Computed values

Measurements on CZr (Fm-3m) at ambient pressure find a zone-centre TO phonon of 13 THz (zone-centre optical mode, TO and LO not distinguished). When rock-salt CZr (at a pressure of 3 GPa) is calculated with PBEsol (remark: without LO-TO splitting), the ω_max(Γ) is 453 cm^-1. In experiments on MgO (Fm-3m), the highest zone-centre phonon is 396 cm⁻¹ (rocksalt, single crystal, 300 K, infrared spectroscopic ellipsometry). We ran PBEsol on rock-salt MgO (remark: without LO-TO splitting) and found that its ω_max(Γ) is 393 cm^-1. When Al₂MoRh (space group P4/mmm) is calculated with PBEsol (remark: without LO-TO splitting), the ω_max(Γ) is 394 cm^-1. When AlAsB₂P₂ (space group I4̄m2) (uniaxially strained by +1% along [001]) is calculated with PBEsol (remark: without LO-TO splitting), the ω_max(Γ) is 691 cm^-1. We ran PET-MAD-S 1.6 (machine-learned potential) on ordered In₀.₅Sc₀.₅N (space group P3m1) (remark: without LO-TO splitting) and found that its ω_max(Γ) is 556 cm^-1. Experimentally, OSr (Fm-3m) at ambient pressure has a highest zone-centre phonon of 224.2 cm⁻¹ (TO mode). When rock-salt OSr (space group Fm3̄m) (at a pressure of 12 GPa) is calculated with PET-OMAD-S (machine-learned potential) (remark: without LO-TO splitting), the ω_max(Γ) is 254 cm^-1. We ran PBEsol on Al₂As₃B (space group P3m1) (applied [11̄00]–[0001] shear of +3.6%) (remark: without LO-TO splitting) and found that its ω_max(Γ) is 629 cm^-1. We ran PBEsol on vacancy-ordered double perovskite Cl₆PtRb₂ (remark: without LO-TO splitting) and found that its ω_max(Γ) is 340 cm^-1. When CdS (F-43m) is measured, the highest zone-centre phonon is 246 cm⁻¹ (film, 4.1 nm, 100 K, in situ resonant Raman). When zinc-blende CdS (space group F-43m) is calculated with PBE (remark: without LO-TO splitting), the ω_max(Γ) is 217 cm^-1. When Bi₂CaSr₂ (space group P3̄m1) is calculated with PET-OMAD-S (machine-learned potential) (remark: without LO-TO splitting), the ω_max(Γ) is 134 cm^-1. When Al₄N₃P (space group R3m) is calculated with PET-OMat-S (machine-learned potential) (remark: without LO-TO splitting), the ω_max(Γ) is 729 cm^-1. When antifluorite Rb₂S (space group Fm3̄m) (at a pressure of 6 GPa) is calculated with LDA (remark: without LO-TO splitting), the ω_max(Γ) is 226 cm^-1. As measured, RbCl (Fm-3m) has a highest zone-centre phonon of 118 cm⁻¹ (film, far-infrared transmission). When rock-salt RbCl (space group Fm-3m) is calculated with PET-OMAD-S (machine-learned potential) (remark: without LO-TO splitting), the ω_max(Γ) is 111 cm^-1. We ran PBEsol on rock-salt ScS (space group Fm-3m) (at 2 GPa) (remark: without LO-TO splitting) and found that its ω_max(Γ) is 337 cm^-1. When CaCl₂ (space group Fm3̄m) is calculated with PBEsol (remark: without LO-TO splitting), the ω_max(Γ) is 194 cm^-1. When hexagonal B₂Mg (at a pressure of 5 GPa) is calculated with PBEsol (remark: without LO-TO splitting), the ω_max(Γ) is 706 cm^-1.